DFT results

crystal & space group & system & expt. & theory & remark & largest on-site spin moment [Bohr magnetons] \\
\hline
Ni$_2$O$_{15}$Sr$_5$V$_3$ & #164 & - & - & PBE+U & - & 1.680 \\
FeRbTe$_2$ & #15 & +1.5% biaxial (100) strain at constant perpendicular cell length & - & r2SCAN & - & 3.343 \\
CaB2VO6 & P-1 & - & - & PBE+U & - & 1.020 \\
Ag$_6$Cr$_2$F$_{18}$Ge & #150 & - & - & PBE+U & - & 2.900 \\
CuO$_4$Rh$_2$ & #227 & uniaxial [110] strain of +1.5% & CuO4Rh2 (I41/amd): ordered moment = 0.56 μB (for Cu, reduced by quantum fluctuations, at 4 K, by neutron diffraction, on a powder) & AM05 & - & 0.143 \\
GOS & #164 & constrained to the Lu$_2$O$_2$S lattice & unstrained Gd2O2S (P-3m1): ordered moment = 6.78 μB (powder, for Gd, 1.8 K, magnetisation plateau above 12 T) & LAK & - & 6.696 \\
MnSeTe$_3$Zn$_3$ & #38 & at a pressure of 1 GPa & - & LDA & - & 4.113 \\
CLi$_4$O$_6$V & #5 & - & - & r2SCAN & doubtful & 0.711 \\
AgCr$_6$Ge$_4$ & #166 & - & - & PBE & - & 0.000 \\
BaMnSb2 & I4/mmm & +3% biaxial strain in the (001) plane & BaMnSb2 (I4/mmm): ordered moment = 3.95 μB (for Mn, at 4 K, by neutron diffraction, on a single crystal) & LDA & - & 3.650 \\
Sr2HfRuO6 & I4/m & - & - & HSEsol & - & 1.486 \\
ferrous sulfide & #194 & - & FeS (hexagonal): ordered moment = 4 μB (for Fe, neutron diffraction) & PBE & doubtful & 0.192 \\